Simulation summary

When Co5Ir4 (space group Cmcm) is calculated with r²SCAN, the mass density is 15.74 g cm⁻³, the energy relative to competing phases is 33 meV atom⁻¹, the energy of cohesion is 5.76 eV atom⁻¹ and the electronic density of states at the Fermi level N(E$_F$) is 0.69 per eV per atom.

When Sr2WO5 (space group Pnma) (start: r²SCAN) is calculated with GW (G0W0 from r²SCAN), the computed band-gap energy is 4.98 eV. Measurements on Sr2WO5 (Pna21) find a band gap of 4.0 eV (powder, UV-vis diffuse reflectance).

When orthorhombic Sr$_4$CuFeO$_8$ (space group Cmmm) is calculated with r²SCAN, the formation energy is -2.29 eV atom⁻¹.

We ran r²SCAN on tetragonal Ni$_5$InS$_2$ (space group I4/mmm) (remark: the magnetic order is undecided) and found that its largest atom-resolved magnetic moment is 0.28 μB, its saturation magnetisation μ_0M_s is 0.00 T, its Fermi-level spin polarization magnitude is 0.00 % and its energy advantage of parallel spin alignment over the best alternative arrangement is -1 meV per magnetic atom.

We ran r²SCAN on orthorhombic TaW$_2$Mo (space group Pmma) and found that its mass density is 16.45 g cm⁻³, its energy relative to competing phases is 3 meV atom⁻¹, its energy of cohesion is 7.50 eV atom⁻¹ and its electronic density of states at the Fermi level N(E$_F$) is 0.40 per eV per atom.

When orthorhombic CaAgMg$_2$GaTe$_5$ (space group C222$_1$) is calculated with r²SCAN+rVV10, the bulk modulus is 38 GPa.

When hexagonal InTaSe$_2$ (space group P$\bar{6}$m2) is calculated with r²SCAN, the bulk modulus is 49 GPa.

When rhombohedral ZnAlPSe (space group R3m) is calculated with derived from HSE06, and from the study of doping limits (r²SCAN+rVV10, against HSE06's band edges), the energy difference between the n-type and p-type doping limits is 1.09 eV.

We ran r²SCAN+U on orthorhombic Sr$_2$FeScO$_5$ (space group Pmc2$_1$) and found that its energy advantage of parallel spin alignment over the best alternative arrangement is -119 meV per magnetic atom.

When monoclinic ordered Hf$_{0.5}$Zr$_{0.5}$O$_2$ (space group P2$_1$) is calculated with r²SCAN, the mass density is 7.94 g cm⁻³, the energy relative to competing phases is 1 meV atom⁻¹ and the energy of cohesion is 7.68 eV atom⁻¹.

When the tetragonal AlTiN$_2$(001) surface (space group P4/mmm) is calculated with r²SCAN (remark: on the AlN side of (001), O next to Al, H to N), the H$_2$O dissociated-state energy with the fragments next to each other (r2SCAN meta-GGA) is -1.20 eV.

When the (111) surface of Ni (space group Fm-3m) is calculated with r²SCAN, the work function is 4.88 eV. Measurements on it find a work function of 5.22 eV (fcc, single crystal, (111) face, thermionic emission).

When tetragonal Cd$_2$V$_2$O$_7$ (space group I4$_1$md) is calculated with r²SCAN+U, the formation energy is -2.02 eV atom⁻¹.

We ran r²SCAN on triclinic Na$_{13}$Nb$_4$O$_{17}$ (space group P$\bar{1}$) and found that its atomic volume is 12.1 Å^3/atom.

When orthorhombic ZrSn$_3$O$_8$ (space group P2$_1$2$_1$2) is calculated with HSE, the computed band-gap energy is 4.10 eV.

When Sr4HfIr2TaO12 (space group R-3) is calculated with r²SCAN, the formation energy is -2.71 eV atom⁻¹.

When tetragonal LaAsO$_4$ (space group I4$_1$/a) is calculated with HSE, the computed band-gap energy is 6.28 eV.

When monoclinic Ce$_2$Mn$_2$C$_3$ (space group C2/m) is calculated with GGA-PBEsol, the formation energy is -0.30 eV atom⁻¹.

When triclinic Al$_{23}$VTe$_{13}$S$_{23}$ (space group P1) is calculated with r²SCAN (remark: the magnetic order is undecided), the magnetic moment per atom is 0.03 μB/atom.

We ran r²SCAN on orthorhombic Ti$_6$TlB$_{11}$ (space group Cmmm) and found that its formation energy is -1.00 eV atom⁻¹.

When a neutral N vacancy in Li2HfN2 (space group P-3m1) (N-rich) is calculated with r²SCAN+D4, the E$_{form}$ is 4.95 eV.

When tetragonal La$_2$MgAl$_2$O$_7$ (space group P$\bar{4}$2$_1$m) is calculated with an estimate of Ce³⁺'s light (r²SCAN+U ΔSCF and a learned potential's force constants, scaled to measurement), the predicted energy of the 5d–4f luminescence of Ce³⁺ is 3.10 eV.

We ran r²SCAN+U on orthorhombic CuZnVO$_4$ (space group Imma) and found that its mass density is 5.50 g cm⁻³ and its energy relative to competing phases is 52 meV atom⁻¹.

We ran GGA-PBEsol on CoNi2Rh2IrPt4 (space group P4mm) and found that its shear elastic modulus is 135 GPa and its modulus of elasticity is 347 GPa.